Simulation summary

[WC] CdZnHf₂O₆ (R3): average volume per atom = 12.1 Å^3/atom
[PET-OMat-S (machine-learned potential)] Ir3Ga (P63/mmc): average volume per atom = 14.6 Å^3/atom
[RPBE] MgAgAs-type ScAuSn, +1.5% uniaxial deformation along [001]: average volume per atom = 23.7 Å^3/atom; vs experimental value: unstrained ScAuSn (F-43m): volume 22.04 Å³/atom (diffraction)
[DFT (PBEsol)] Hg2BrI (I4mm): average volume per atom = 32.1 Å^3/atom
[DFT (PBEsol)] YSc2AlN4 (Pmmm): average volume per atom = 11.3 Å^3/atom
[SCAN] HgGeSe2 (Pmn21), -1.2% biaxial strain in the (001) plane (remark: doubtful: it relaxed to a cell whose proportions differ from the given one's by over 8%): average volume per atom = 24.6 Å^3/atom
[PET-OMat-S (machine-learned potential)] KCs₃BrICl₂ (P4/mmm): average volume per atom = 48.1 Å^3/atom
[DFT (PBE)] cubic CsPbBr₃ (Pm3̄m): average volume per atom = 43.3 Å^3/atom; vs experimental value: volume 40.45 Å³/atom (diffraction)
[vdW-DF-C09] LiBiPb₂O₆ (R3), -1% (0001) biaxial strain: average volume per atom = 14.1 Å^3/atom
[DFT (PBE)] SrPbHfTiO₆ (I4̄), +2% (100) biaxial strain: average volume per atom = 13.6 Å^3/atom
[PBE+D3(BJ)] Hf₃Ta₂Se₈Te₂ (P3m1), under 2 GPa: average volume per atom = 22.6 Å^3/atom
[DFT (PBE)] Hf₂ZrN₂ (R3̄m), -2.4% (101̄0) biaxial strain: average volume per atom = 13.7 Å^3/atom
[GFN1-xTB (tight binding)] Ti₂NbVN₄ (R3m): average volume per atom = 8.3 Å^3/atom
[SevenNet-l3i5 (machine-learned potential)] In₂AlGaN₄ (P3m1), +1.6% uniaxial deformation along [112̄0]: average volume per atom = 13.7 Å^3/atom
[SevenNet-l3i5 (machine-learned potential)] MgCr₄S₈ (R3m), +3% uniaxial deformation along [112̄0] (remark: doubtful): average volume per atom = 18.7 Å^3/atom
[SevenNet-l3i5 (machine-learned potential)] W3Ti4MoSi8 (Pm): average volume per atom = 14.5 Å^3/atom
[AM05] CdHgZn₂S₄ (Cm), -3% (100) biaxial strain: average volume per atom = 21.7 Å^3/atom
[PET-OMat-S (machine-learned potential)] Pb₂SbVO₆ (Amm2): average volume per atom = 19.1 Å^3/atom
[MACE-MPA-0 (machine-learned potential)] La₂CoNiTe₆ (R3̄): average volume per atom = 26.5 Å^3/atom
[DFT (PBE)] ordered ZnSe₀.₅Te₀.₅ (R3̄m): average volume per atom = 22.0 Å^3/atom
[PET-MAD-S 1.6 (machine-learned potential)] TaNbCN (P6̄m2): average volume per atom = 11.2 Å^3/atom
[PET-OMat-S (machine-learned potential)] CoCu₅Sn₆ (P3̄m1), +1% uniaxial deformation along [11̄00]: average volume per atom = 19.0 Å^3/atom
[DFT (PBE)] ordered Si₀.₅Sn₀.₅ (F4̄3m): average volume per atom = 27.9 Å^3/atom
[SevenNet-l3i5 (machine-learned potential)] LiFe₆SnGe₃ (R3m), -2.4% (0001) biaxial strain: average volume per atom = 13.3 Å^3/atom